Crystal  Space group  System  measured  Theory  Remark  Result
LaRu2SiAs  I4mm  -  -  MS-B86bl  -  mean density of states in a window of roughly ±0.2 eV centred on EF 0.427 states/eV per atom
HfTa2Mo  P4/mmm  on the lattice of TiTa2Mo  -  r²SCAN  -  ab-plane ρ × λ 4.893 10⁻¹⁶ Ω m²; (ρλ)_c 8.327 10⁻¹⁶ Ω m²
Sr2InTaO6 (strontium indium tantalum oxide)  Fm-3m  -  -  HSE  -  formation enthalpy -2.73 eV per atom
Cu2HgBr2ClI  P1  -  -  GGA-PBEsol  -  hole effective mass mh* harmonically averaged over directions 0.594 m0; modulus of rigidity (Hill average) 7.95 GPa; Hill Young's modulus EH 21.03 GPa; ω_max(Γ) of the simulation cell 246.3 cm⁻¹; energy of mixing ΔE_mix (reference states: Cu2HgBr3I and Cu2HgCl3I, both in space group P1) -0.256 meV per atom; νH 0.323
In5GaP5As  P3m1  -2% biaxial strain in the (11-20) plane  -  HSE  -  calculated minimum direct energy gap 0.914 eV
BaSr2CaSe4 (barium strontium calcium selenide)  P2/m  -1% uniaxial strain along [100]  -  r²SCAN  without LO-TO splitting  maximum zone-center phonon frequency (no LO-TO splitting) 188 cm⁻¹
Ca-Mg-Zn-Ga compound CaMgZn2Ga  I-4m2  -  -  rVV10  -  formation enthalpy -0.27 eV per atom
Ga3P2As  Pmn2_1  -  -  r²SCAN  -  volume 21.0 Å^3/atom
CaTa2O6  P-31m  -  CaTa2O6 (phase not stated): band gap 4.0 eV  HSE  -  calculated bandgap energy 5.34 eV
V-Zn-Fe compound V2Zn5Fe  C222  -  -  r²SCAN  doubtful: two programs disagree under PBEsol  magnetic moment 0.56 μB/atom
HgAlGaSe2 (mercury aluminum gallium selenide)  C2/m  -  -  DD-RSH-CAM  -  calculated bandgap energy 1.95 eV
Ba2ZrTaO6 (barium zirconium tantalum oxide)  Fm-3m  -  -  r²SCAN  without LO-TO splitting  maximum zone-center phonon frequency (no LO-TO splitting) 757 cm⁻¹
Ba-Pd-Li-In compound BaPdLiIn  R3m  -  -  PET-MAD-S 1.6 (machine-learned potential)  -  formation enthalpy -0.52 eV per atom
inverse Heusler Mn2RuSn  F-43m  -1.5% biaxial strain in the (111) plane  -  BEEF-vdW  -  mean density of states in a window of roughly ±0.2 eV centred on EF 1.027 states/eV per atom; average band velocity magnitude at EF 1.999 10⁵ m/s; spin polarisation near the Fermi level -51.88 %; maximum local spin moment 3.423 μB
W2S3Te  P3m1  -  -  vdW-DF2  -  volume 22.3 Å^3/atom
LuSbTe  I4/mmm  -  -  MACE-MPA-0 (machine-learned potential)  -  modulus of rigidity (Hill average) 32.40 GPa; Hill Young's modulus EH 82.79 GPa; elastic tensor component C11 104.1 GPa; elastic tensor component C12 57.56 GPa; elastic tensor component C13 31.76 GPa; elastic tensor component C33 109.2 GPa
YSc2InN4 (yttrium scandium indium nitride)  Pmm2  +2% biaxial strain in the (010) plane  -  SevenNet-0 (machine-learned potential)  -  volume 13.1 Å^3/atom
AgBiF4  P4/mmm  -  -  LDA  -  wavenumber of the lowest-lying optical phonon at the Brillouin zone centre (negative if imaginary) 73.99 cm⁻¹
SnInPSe  P3m1  on the lattice of SnInAsSe  -  HSE06+D3(BJ)  -  calculated bandgap energy 0.41 eV
Sc3SeS  P2/m  -  -  SevenNet-0 (machine-learned potential)  -  formation enthalpy -1.34 eV per atom
SrPtH4 (strontium platinum hydride)  Immm  -  -  GGA-PBEsol  -  ε∞ (isotropic average) 5.715; long-wavelength index of refraction (isotropic average) 2.391
YTi2N3 (yttrium titanium nitride)  I4/mmm  at 6 GPa  -  r²SCAN  -  mean density of states in a window of roughly ±0.2 eV centred on EF 0.390 states/eV per atom
Co-Pd-Mn compound Co3PdMn4  Im-3m  on the lattice of Co3NiMn4  -  HSE  -  calculated bandgap energy 0.00 eV
Al2Ga2N2PAs  Fmm2  -  -  HSE  -  volume 15.6 Å^3/atom
LuRuSn  P4/nmm  -  -  PBEsol+SOC  doubtful: it includes the strain energy of another functional's geometry  formation enthalpy -0.52 eV per atom
hexagonal palladium silicide  -  -  volume 13.94 Å³/atom (diffraction)  SCAN+rVV10  -  volume 13.8 Å^3/atom
Ti-Al-Ag compound Ti4Al3Ag  I4/mmm  -  -  LDA (VWN)  -  mean density of states in a window of roughly ±0.4 eV centred on EF 0.979 states/eV per atom
Hf-Ta-V compound Hf5Ta3V4  I4mm  -  -  r²SCAN  -  formation enthalpy 0.13 eV per atom
MoFe2ScN (molybdenum iron scandium nitride)  P4/mmm  -  -  HSE  -  magnetic moment 0.00 μB/atom
double perovskite MgLa2GeO6  -  -  -  r²SCAN+D3(BJ)  -  wavenumber of the lowest-lying optical phonon at the Brillouin zone centre (negative if imaginary) 42.96 cm⁻¹; ε∞ (isotropic average) 4.386; long-wavelength index of refraction (isotropic average) 2.094; optical birefringence (extraordinary minus ordinary) -0.039
Sr2Ir2GaSn  P4mm  -  -  PET-OMAD-S (machine-learned potential)  without LO-TO splitting  maximum zone-center phonon frequency (no LO-TO splitting) 212 cm⁻¹
SrAuSb (strontium gold antimonide)  P-6m2  -  -  GGA-PBEsol  -  elastic tensor component C13 20.75 GPa; elastic tensor component C33 67.60 GPa; elastic tensor component C44 19.52 GPa; νH 0.294; isotropic aggregate VP 3.337 km/s; vt (polycrystal) 1.804 km/s